When substitutional In on the Cd site (site 1 of 5) in Cd5Se6Zn [P1] (sublattice concentration 1/10) is calculated with DFT-HSE06 (remark: doubtful: it includes the strain energy of another functional's geometry), the substitution energy E_sub is 1.13 eV.
We ran DFT-PBEsol on substitutional Sb on the Al site in B2 AlIr [Pm-3m] (sublattice concentration 1/16) and found that its electronic density of states near the Fermi level (within about 0.4 eV) is 0.549 states/eV per atom.
We ran HSEsol on P substituting for Sb (site 2 of 2) in Al5As2Sb3 [Cm] (1 in 9) and found that its theoretical largest spacing between adjacent energy levels near the Fermi level is 1.472 eV and its theoretical highest occupied to lowest unoccupied eigenvalue gap is 1.472 eV.
When VMoO5 (vanadyl molybdate) [P4/n] is calculated with N12, the maximum spin magnetic moment on a single atom is 0.882 μ_B. Measurements on VMoO5 (P4/n) find an ordered moment of 0.41 μB (for V, 2 K, neutron powder diffraction).
When substitutional Sb on the Bi site in BiCs2I6In [R-3] (sublattice concentration 1/4) is calculated with DFT-PBEsol, the substitution energy E_sub is 0.42 eV.
We ran HISS on C2CsK(010) surface [Pnma] (14.6 Å slab) (remark: doubtful: it includes the strain energy of another functional's geometry) and found that its specific surface energy is 0.26 J m⁻².
When substitutional Ga on the Ge site (site 2 of 2) in C3Ge2Si3 [Pm] (sublattice concentration 1/8) is calculated with DFT-PBEsol, the substitution energy E_sub is -0.96 eV.
We ran DFT-HSE06 on U3H2O10 [P-1] and found that its theoretical largest spacing between adjacent energy levels near the Fermi level is 3.969 eV and its theoretical highest occupied to lowest unoccupied eigenvalue gap is 3.969 eV.
We ran DFT-r2SCAN on a neutral Cd monovacancy (site 2 of 3) in Cd5STe4 [I-4m2] (30-atom supercell, referenced to the pure elements) and found that its formation enthalpy is 3.07 eV.
We ran SG4 on a neutral W interstitial in MoP3TaW [R3] (supercell of 24 atoms) and found that its electronic density of states near the Fermi level (within about 0.4 eV) is 0.438 states/eV per atom.
We ran DFT-r2SCAN on As substituting for Te (site 1 of 2) in Zn8S3Se3Te2 [P3m1] (1 in 6) (remark: doubtful) and found that its total magnetic moment per cell is 0.235 μ_B and its maximum spin magnetic moment on a single atom is 0.033 μ_B.
We ran DFT-HSE06 on O12V6W(10-11) surface [R-3] (11.2 Å slab) and found that its maximum spin magnetic moment on a single atom is 1.696 μ_B.